Formula  Space group  Case  experiment  Theory  Average volume per atom [Å³ per atom]
CaIn2B2O7  R32, No. 155  external pressure of 2 GPa  -  GGA-PBEsol  15.4
Pt6Zn2N  Fm-3m, No. 225  -  -  GGA-PBEsol  14.2
Y6C2NO3  C2/m  at 4 GPa  -  r2SCAN+SOC  14.5
ordered Cd0.25Zn0.75S0.75Te0.25  P3m1, No. 156  +1.5% axial strain in the [1-100] direction  -  r²SCAN  23.3
In3AsSb2  P63mc  -  -  GGA-PBEsol  32.5
ordered KNa0.5Li0.5Te0.5Se0.5  I212121, No. 24  -  -  HSE  30.0
CdCu2SiSe4  I-42m, No. 121  -  -  HSE  22.7
ZrGaInAl  Pmmm  -  -  HSE12s  18.9
BaHBrCl  Pm  at 2 GPa  -  DFT-LDA  23.5
ordered BiSeI0.75Cl0.25  Cm, No. 8  -  -  rVV10  34.4
CoPtNi2  F222, No. 22  -  -  r²SCAN  12.0
NaNiO2  P21/c  -  NaNiO2 (C2/m): volume 9.98 Å³/atom (diffraction)  HSE12s  9.6
LiSn2I5  C2, No. 5  -  -  AM05  40.0
TlMgCuS2  P2/c  at 1.5 GPa  -  HSE  22.5
Ti3IrAgIn3  P-6, No. 174  -  -  HSE  18.4
ZrTi2Nb6  Fmmm, No. 69  -  -  r2SCAN+D3(BJ)-ATM  18.2
SrLa2SnO6  R3, No. 146  -  -  r²SCAN  15.7
ScGe  Cmcm, No. 63  under biaxial strain of -0.8% in the (001) plane  -  GGA-PBEsol  18.4
MgBiAsO4  Cm, No. 8  -  -  r2SCAN+D3(BJ)-ATM  14.0
K2NaTlI4  P2/m  -  -  r²SCAN  42.0
BaSrCa2Sb2O  I4mm, No. 107  under biaxial strain of -1.2% in the (001) plane  -  PBEsol0  27.8
InAl4BSb6  P3m1, No. 156  -  -  r²SCAN  28.6
Y6Ge3Se2S  C2/m, No. 12  under biaxial strain of -0.75% in the (001) plane  -  r²SCAN  24.4
Na4GaI3Cl2  Cm, No. 8  -  -  r²SCAN  29.8